DFT-r2SCAN gives SrTiO3 in R-3 (+1.5% biaxial strain in the (10-10) plane) (remark: without LO-TO splitting) a top zone-centre optical mode of 693 cm^-1. In experiments on unstrained SrTiO3 (cubic perovskite, Pm-3m), the highest zone-centre phonon is 546.1 cm⁻¹ (single crystal, 300 K, FTIR reflectivity).
SevenNet-l3i5 (machine-learned potential) predicts that Rb2PdF3Cl in No. 38 (under +6.75% shear between [001] and [010]) (remark: without LO-TO splitting) has a top zone-centre optical mode of 464 cm^-1.
DFT-HSE06 predicts that Ti6O in No. 162 (under biaxial strain of -1% in the (11-20) plane) (remark: without LO-TO splitting) has a top zone-centre optical mode of 525 cm^-1.
DFT-HSE06 predicts that YAu2In in No. 225 (with the lattice vectors of ZrAu2In) (remark: without LO-TO splitting) has a top zone-centre optical mode of 181 cm^-1.